Computed values

BiPS4 [Ibca, #73] by BEEF-vdW -> mean atomic volume 26.1 A^3/atom [experiment: volume 24.13 Å³/atom (diffraction)]
sulvanite Cu3NbS4 [P-43m] by r²SCAN -> mean atomic volume 20.7 A^3/atom [experiment: volume 20.80 Å³/atom (294 K, diffraction)]